Computed values

Formula  Space group  Functional  Result  observed
RhCuGaAl  Cmme  GGA-PBEsol  bulk resistivity at room temperature 17 μΩ-cm  -
trigonal Li5BaF7  P31c  r²SCAN  density 3.55 g/cm^3; energy above the convex hull of competing phases 65 meV atom⁻¹; cohesive energy 4.58 eV per atom  -
ThMo2  Fd-3m  r²SCAN  volume 21 Å³ per atom  -
orthorhombic NbO2Cl  Pnma  r²SCAN  ε_∞ 4.96  -
W3O6(BO3)2  P1  GGA-PBEsol  density 5.11 g/cm^3  -
Na3Ra5Pt  I4mm  r²SCAN  density 4.70 g/cm^3; energy above the convex hull of competing phases 29 meV atom⁻¹; cohesive energy 2.01 eV per atom; density of states at the Fermi energy 0.50 per eV per atom  -
rhombohedral PbTeI6  R3  HSE06  calculated energy band gap 2.2 eV  -
orthorhombic KTi3TaO9  Pmn21  at 0 K, r²SCAN  largest linear electro-optic coefficient at constant strain 30.14 pm/V; clamped Pockels figure of merit n³r maximised over direction 291.1 pm/V; maximum ratio of clamped n³r to the dielectric constant in the field direction 5.68 pm/V  -
cubic Li3NbO4  I-43m  r²SCAN  density 3.99 g/cm^3; energy above the convex hull of competing phases -35 meV atom⁻¹; cohesive energy 5.44 eV per atom  -
orthorhombic BiSI  Pnma  HSE06  calculated lowest direct bandgap 2.63 eV  smallest direct gap 1.63 eV (room-temperature photoluminescence peak)
Y2MgCBr4  P-3m1  r²SCAN+rVV10  net magnetization 0.0 μB/atom  -
ScSBr  Cmcm  r²SCAN  enthalpy of formation -2.1 eV per atom  -
hexagonal HfAuAl  P-6m2  r²SCAN  volume 18 Å³ per atom  -
Au2Be2Si  I4/mmm  r²SCAN  net magnetization 0.0 μB/atom  -
tetragonal CaMgPb2  P4/mmm  r²SCAN  volume 27 Å³ per atom  -
orthorhombic NaAuIn2  Cmcm  r²SCAN  maximum phonon frequency ω_max at the Gamma point (no NAC) 189 cm^-1; lowest optic-mode frequency ω_opt,min 51 cm^-1; in-phase vibration frequency of Na and its periodic replicas 148 cm^-1  -